rock-salt SnS [Fm-3m] | DFT-LDA | bulk modulus K: 66 GPa [experimental value: SnS (Pnma): bulk modulus 36.6 GPa (synchrotron powder XRD under pressure)]
sulvanite Cu<sub>3</sub>NbS<sub>4</sub> | r2SCAN meta-GGA | bulk modulus K: 43 GPa